tetragonal InCl (space group #139) by LDA (VWN) → harmonic mean of the directional hole effective masses 0.599 m₀
monoclinic TiSiGe (space group #12) by GGA-PBEsol → shortest Ti–X distance (X in the first shell) 2.576 Å, largest Ti–ligand distance in the first coordination shell 2.909 Å
Na3W4O12 (space group Im-3m) by r²SCAN → D(E) averaged from about 0.4 eV below to about 0.4 eV above EF 0.172 states/eV per atom
tetragonal Fe3Co2Pd (space group #123) by PET-OMat-S (machine-learned potential) → mean atomic volume 12.3 Å3/atom
Cu3Au-type VPt3, -1% biaxial strain in the (111) plane by r²SCAN → total magnetic moment per atom 0.34 Bohr magnetons per atom; vs expt.: unstrained VPt3 (Cu3Au type, Pm-3m): saturation moment per atom = 0.0253 μB (atomically ordered)
monoclinic SnGe3Se4 (space group #6), -3.6% uniaxial strain along [010] by rev-vdW-DF2 (remark: doubtful: the result may have an error that comes from the set-up or the analysis) → effective mass of electrons 0.47 m₀
rhombohedral Ga5As3Sb2 (space group #160), at 2 GPa by GGA-PBE → calculated bandgap energy 0.00 eV; vs expt.: GaAs0.6Sb0.4 (alloy, F-43m): band gap = 0.95 eV (298 K, E0 transition; flash-evaporated films and bulk samples, optical measurement)
B3 BeS by HSE06@PBE → calculated bandgap energy 4.06 eV; vs expt.: band gap = 5.5 eV
monoclinic ZrTi6N7 (space group #12) by GGA-PBEsol → D(E) averaged from about 0.4 eV below to about 0.4 eV above EF 0.397 states/eV per atom
rhombohedral MgZnSn2O6 (space group #146) by SevenNet-l3i5 (machine-learned potential) → compression modulus 141 GPa
AgCu2Sn (space group Pmm2), -2.25% uniaxial strain along [001] by PET-OMat-S (machine-learned potential) → total energy per atom referenced to zero strain 0.965 meV atom⁻¹, uniaxial stress (tension positive) -0.874 GPa
B2 NiGa (space group #221) by PET-OMat-S (machine-learned potential) → VRH shear modulus G 43.26 GPa, Young's modulus (Voigt–Reuss–Hill average) 118.2 GPa, c11 170.7 GPa, c12 136.0 GPa, c44 78.37 GPa, Poisson's ratio from the Hill-averaged bulk and shear moduli 0.366
Al2SeS, two-dimensional (2D) nanosheet, +3% biaxial strain in its plane by revPBE → valence band maximum below the vacuum level 5.58 eV
luzonite-type AlGa3As4 by GGA-PBE → calculated minimum direct band gap 0.524 eV; vs expt.: Ga0.75Al0.25As (alloy, F-43m): band gap = 1.81 eV (film, 300 K, direct, reflectivity)
tetragonal PbSnSSe (space group #123), -1% uniaxial strain along [110] by LAK → mean atomic volume 28.6 Å3/atom
rock-salt VC (space group #225) by GGA-PBE → mean atomic volume 9.0 Å3/atom; vs expt.: volume = 9.14 Å³/atom (diffraction)
trigonal WMoS3Te (space group #156), -1.5% biaxial strain in the (0001) plane by PBE+D3(BJ) → effective mass of electrons 0.52 m₀
cubic Laves phase SrIr2 by LDA → D(E) averaged from about 0.2 eV below to about 0.2 eV above EF 1.014 states/eV per atom
CuFeV4O12 (space group P-1) by LDA → total magnetic moment per atom 0.28 Bohr magnetons per atom
pyrite-type TiO2 (space group Pa-3), at 8 GPa by LDA (VWN) → calculated bandgap energy 1.38 eV; vs expt.: TiO2 (phase not stated) at ambient pressure: band gap = 3.2 eV
La2ScFeO6 (space group R-3), at 10 GPa by r²SCAN (remark: doubtful: the run may have ended in a false, metastable or unconverged electronic or spin state) → mean atomic volume 11.5 Å3/atom
orthorhombic Ho2Sc2Co7Si2 (space group #55) by GGA-PBE → mean atomic volume 14.7 Å3/atom
hexagonal ZrSiC2 (space group #187) by LDA → calculated bandgap energy 0.00 eV
orthorhombic Ti6BC3 (space group #38) by r²SCAN+rVV10+SOC → D(E) averaged from about 0.2 eV below to about 0.2 eV above EF 0.788 states/eV per atom